Formula & Space group & System & Method & Computed bandgap [eV] & expt. \\
\hline
ordered Mg0.5Zn0.5O & No. 115 & +2% uniaxial deformation along [001], cell otherwise fixed & rMGGAC & 2.59 & Mg0.5Zn0.5O (alloy, P63mc): band gap = 4.5 eV (film) \\